MnP-type iridium monosilicide [#62] (+4.5% strain along [010], no Poisson relaxation) was studied in LAK, where its density of states within about 0.2 eV of the Fermi level equals 0.491 states/eV per atom.
Within PBEsol, Mg3La3NiPd2 [P-62m] is found to have a formation energy of -0.49 eV per atom.
Within HISS, Co₂TiZr₂Si₃ [#36] is found to have a density of states within about 0.4 eV of the Fermi level of 0.432 states/eV per atom.
Within SevenNet-l3i5 (machine-learned potential), Co₂WV₃Ge₃ [#38] (remark: doubtful: it relaxed to a cell whose proportions differ from the given one's by over 8%; without LO-TO splitting) is found to have a highest zone-center phonon of 318 cm⁻¹.
Within HSE06, CsO₂Cl [#63] ((100) biaxial strain, ε = +1.5%) is found to have a volume of 24.6 Å³ per atom.
Within SevenNet-l3i5 (machine-learned potential), Al₃Pd₇ [#12] is found to have a bulk modulus of 155 GPa.
Within PBEsol, PdMg₂O₄ [#65] is found to have a calculated band gap of 1.58 eV.
GaCoFeRu [#216] was studied in r2SCAN, where its density of states within about 0.2 eV of the Fermi level equals 0.554 states/eV per atom, its mean Fermi velocity equals 3.260 10⁵ m/s, its spin polarisation near the Fermi level equals -37.80 % and its largest spin moment on one atom equals 3.061 μB.
Sn3Ge12C [P3m1] was studied in SCAN+rVV10, where its density of states within about 0.4 eV of the Fermi level equals 0.139 states/eV per atom.
NiZr₂S₄ [#8] was studied in PBEsol+DMFT, where its largest lasting moment of a d shell in the paramagnet equals 0.022 μB and its largest instantaneous moment of a d shell equals 1.007 μB.
davemaoite (calcium metasilicate) [#221] ((001) biaxial strain, ε = -1.5%) was studied in r2SCAN, where its volume equals 9.0 Å³ per atom. As measured, unstrained CaSiO3 (P-1) has a volume of 13.36 Å³/atom (diffraction).
C₈H₈N₂S₂ [#15] (at 3 GPa) was studied in GW (G0W0@PBEsol), where its calculated band gap equals 2.14 eV.
PdMg₂ [#225] was studied in EAM (force field), where its lowest optical phonon at the zone centre (negative if imaginary) equals 210.4 cm⁻¹.
GaAg₂BaSe₄ [#121] was studied in PBEsol, where its density of states within about 0.2 eV of the Fermi level equals 0.361 states/eV per atom.
InSb (indium antimonide) was studied in PBEsol, where its bulk modulus equals 44 GPa. In the lab, InSb (F-43m) shows a bulk modulus of 47.4 GPa (zincblende).
C₁₈H₄Cl₄N₄S₄ [#2] (at 1 GPa) was studied in r2SCAN+D3(BJ), where its volume equals 12.7 Å³ per atom. As measured, C18H4Cl4N4S4 (P-1) at ambient pressure has a volume of 13.47 Å³/atom (93 K, diffraction).
VPt3 [Pm-3m] was studied in LDA, where its calculated band gap equals 0.00 eV.
C₂H₂N₆O₄ [#14] (at 3 GPa) was studied in r2SCAN+D3(BJ), where its lattice constant a equals 8.459 Å, its lattice constant b equals 7.503 Å, its lattice constant c equals 9.452 Å, its density equals 2.160 g/cm³, its mean distance to the nearest neighbour equals 1.219 Å and its shortest distance from C to its first shell of neighbours equals 1.084 Å. In experiments on C2H2N6O4 (P21/c), a = 9.213, b = 7.761, c = 10.18 Å (single crystal, 293 K, single-crystal X-ray diffraction, on the paper's own axes).
As4GeS8 [F-43m] (at 4.5 GPa) was studied in PBEsol, where its volume equals 20.2 Å³ per atom.
Within GFN1-xTB (tight binding), TiGa₄O₈ [#12] (at 2 GPa) is found to have a volume of 11.2 Å³ per atom.
Hf3Br2Cl4 [P3m1] was studied in HSE06+D3, where its volume equals 22.4 Å³ per atom.
Within HLE17, ordered Mg₀.₂₅Cd₀.₂₅Hg₀.₅S [#160] is found to have an electron effective mass of 0.17 electron masses.
Within HSE06, PtLa₂ [#166] is found to have a calculated band gap of 0.00 eV.
Within PBEsol, NaNCO [R3m] (-1.2% biaxial strain in the (0001) plane) is found to have a strain normal to the (0001) plane of 0.549 %.